According to LDA, W2Mo (I4/mmm, #139) has a density of states within about 0.2 eV of the Fermi level of 0.512 states/eV per atom, a mean Fermi velocity of 7.384 10⁵ m/s, a shear modulus (Hill average) of 148.4 GPa, a Young's modulus (Hill average) of 385.8 GPa, an elastic constant C11 of 545.5 GPa and an elastic constant C12 of 209.6 GPa.
According to PBEsol, L21 InCu2Sc has a density of 7.542 g/cm³, a mean distance to the nearest neighbour of 2.737 Å, a lattice constant a of 6.322 Å and a mean distance from the Sc site to its 8 nearest neighbours of 2.737 Å. In the lab, it shows a = 6.362 Å (diffraction).
At the HSE06@PBE level, CaCN2 (R-3m, #166) (at 4 GPa) shows a calculated band gap of 5.0 eV.
According to PBEsol, TaSb2 (C2/m, #12) has a volume of 22 Å³/atom.